{"formula": "CNbTa", "sg": "No. 164", "case": "+1.5% biaxial strain in the (11-20) plane, other dimensions held", "xc": "PBE", "lowest zone-centre optic mode frequency (negative when imaginary) [cm^-1]": 69.38}
{"formula": "ordered In0.5Ga1.5O3", "sg": "No. 8", "case": "+1.6% uniaxial strain along [001]", "xc": "PBE", "remark": "doubtful: the differences between the cells may be largely numerical noise or rounding", "direction-averaged hole mass m_h (harmonic mean) [m₀]": 3.464}
{"formula": "zinc-blende aluminium phosphide", "sg": "No. 216", "case": "+1.5% uniaxial strain along [001]", "xc": "GW (G0W0@PBE)", "calculated minimum vertical band gap [eV]": 4.246, "experiment": "unstrained AlP (F-43m): smallest direct gap = 3.62 eV (experimental value from Madelung's handbook)"}
{"formula": "ordered AlP0.5Sb0.5", "sg": "No. 160", "xc": "HSE06", "calculated minimum vertical band gap [eV]": 1.115}
{"formula": "Sc3In2Al3N8", "sg": "Cm", "case": "+2.25% biaxial strain in the (010) plane", "xc": "PBE", "remark": "doubtful", "CBM effective mass [m₀]": 1.49}
{"formula": "LuHf2NbO8", "sg": "Cmm2", "xc": "PBE", "remark": "doubtful", "CBM effective mass [m₀]": 1.14}
{"formula": "copper", "xc": "LDA", "remark": "doubtful", "G_VRH [GPa]": 65.54, "Hill Young's modulus E_H [GPa]": 177.3, "C11 [GPa]": 245.7, "C12 [GPa]": 178.3, "C44 [GPa]": 102.1, "VRH Poisson's ratio": 0.353, "experiment": "shear modulus = 46.4 GPa (annealed), Young's modulus = 125 GPa (fcc, 298 K), C11 = 168 GPa (single crystal, 300 K), C12 = 121 GPa (fcc, single crystal, 298 K), C44 = 75.4 GPa (fcc), Poisson's ratio = 0.33 (polycrystal, cast)"}
{"formula": "CuO2Pb", "sg": "No. 123", "xc": "LDA", "mass per unit volume [g/cm^3]": 9.692, "average nearest-neighbor distance [Å]": 2.103, "lattice parameter a [Å]": 3.878, "unit-cell edge length c [Å]": 3.449, "average of the 8 shortest interatomic distances from the Pb site [Å]": 2.595}
{"formula": "Se8W3Zr", "sg": "No. 25", "case": "+0.5% uniaxial strain along [001]", "xc": "PBEsol", "calculated energy gap [eV]": 0.00}
{"formula": "Sn7Ge3Si2", "sg": "P3m1", "case": "-1.6% uniaxial strain along [1-100]", "xc": "LAK", "calculated energy gap [eV]": 0.00}
{"formula": "Ba3OSi", "sg": "No. 221", "xc": "SevenNet-l3i5 (machine-learned potential)", "volume [Å^3/atom]": 32.0}
{"formula": "Zr3GeO8", "sg": "Immm", "case": "-1% uniaxial strain along [010]", "xc": "PBE", "calculated minimum vertical band gap [eV]": 2.092}
{"formula": "Ge5Si", "sg": "Imm2", "case": "+1.5% biaxial strain in the (001) plane, other dimensions held", "xc": "Tersoff (force field)", "lowest zone-centre optic mode frequency (negative when imaginary) [cm^-1]": 132.2}
{"formula": "BN", "case": "sheet, +0.8% biaxial strain in its plane", "xc": "Tersoff (force field)", "remark": "without LO-TO splitting", "highest optical phonon frequency at Γ [cm^-1]": 1616}
{"formula": "In2Ga2SeTe3", "sg": "Fmm2", "case": "+1.5% biaxial strain in the (100) plane", "xc": "MACE-MPA-0 (machine-learned potential)", "volume [Å^3/atom]": 31.2}
{"formula": "Cu2CdTiTe4", "sg": "I-42m", "case": "+0.5% uniaxial strain along [110]", "xc": "PBE", "energy difference ΔE with respect to the unstrained lattice [meV/atom]": 0.084, "uniaxial normal stress (compression negative) [GPa]": 0.198}
{"formula": "FePd2Pt", "sg": "No. 69", "case": "spins alternating (010) planes", "xc": "BLYP", "electronic DOS in a window of about ±0.4 eV centered on the Fermi energy [states/eV per atom]": 1.039, "maximum spin magnetic moment on a single atom [Bohr magnetons]": 3.201}
{"formula": "LaTiAl2O6", "sg": "P4/mmm", "xc": "PBE", "mass per unit volume [g/cm^3]": 5.443, "average nearest-neighbor distance [Å]": 1.989, "lattice parameter a [Å]": 3.735, "unit-cell edge length c [Å]": 7.364, "average of the 12 shortest interatomic distances from the Ti site [Å]": 2.583}
{"formula": "CdBeSeTe", "sg": "Pmm2", "xc": "PET-OMat-S+D3(BJ) (machine-learned potential)", "remark": "without LO-TO splitting", "highest optical phonon frequency at Γ [cm^-1]": 474}
{"formula": "Hf2O8SiSn", "sg": "No. 119", "xc": "r2SCAN", "remark": "doubtful", "direction-averaged hole mass m_h (harmonic mean) [m₀]": 3.872}
{"formula": "O4SiW", "sg": "No. 216", "xc": "MACE-MPA-0 (machine-learned potential)", "volume [Å^3/atom]": 23.6}
{"formula": "CsCl-type AgLa", "sg": "Pm-3m", "case": "+1% biaxial strain in the (001) plane", "xc": "PET-MAD-S 1.6 (machine-learned potential)", "energy difference ΔE with respect to the unstrained lattice [meV/atom]": 0.110, "average of the two in-plane principal stresses (tension taken as positive) [GPa]": 0.102}
{"formula": "AgZn3", "sg": "P-6m2", "case": "+3.6% biaxial strain in the (0001) plane", "xc": "optB88-vdW", "remark": "doubtful", "electronic DOS in a window of about ±0.2 eV centered on the Fermi energy [states/eV per atom]": 0.259, "mean carrier speed at the Fermi energy [10⁵ m/s]": 10.62, "energy difference ΔE with respect to the unstrained lattice [meV/atom]": 11.41}
{"formula": "ordered Mg0.25Zn0.75O", "sg": "No. 8", "case": "+2.4% biaxial strain in the (100) plane, other dimensions held", "xc": "rigid-ion Morse (force field)", "remark": "without LO-TO splitting", "highest optical phonon frequency at Γ [cm^-1]": 608}
{"formula": "Al4Ba", "sg": "No. 139", "case": "-1.5% uniaxial strain along [001]", "xc": "PBEsol", "calculated energy gap [eV]": 0.00}
{"formula": "MoPtS2Te2", "sg": "No. 156", "xc": "PBE+D3(BJ)", "electronic DOS in a window of about ±0.2 eV centered on the Fermi energy [states/eV per atom]": 0.456}
{"formula": "Hf3GeO8", "sg": "P-42m", "case": "on the lattice of Hf3ZrO8", "xc": "PBE", "remark": "doubtful", "direction-averaged hole mass m_h (harmonic mean) [m₀]": 3.106}
{"formula": "AgTl", "sg": "No. 123", "xc": "RPBE", "E_form [eV/atom]": 0.14}
{"formula": "CHfN3Ti3", "sg": "No. 160", "case": "+4.5% biaxial strain in the (0001) plane, other dimensions held", "xc": "r2SCAN", "average nearest-neighbor distance [Å]": 2.208, "minimum first-shell distance around N [Å]": 2.170, "longest N–neighbour distance in the first coordination sphere [Å]": 2.309}
{"formula": "Ag3Au3Sn2", "sg": "No. 6", "xc": "PET-OMat-S (machine-learned potential)", "lowest zone-centre optic mode frequency (negative when imaginary) [cm^-1]": 24.42}
{"formula": "BeSeTeZn", "sg": "No. 25", "case": "+1.2% biaxial strain in the (100) plane", "xc": "PET-MAD-S 1.6+D3(BJ) (machine-learned potential)", "volume [Å^3/atom]": 23.5}
{"formula": "AlC3SiTi5", "sg": "No. 160", "xc": "vdW-DF-C09", "E_form [eV/atom]": -0.92}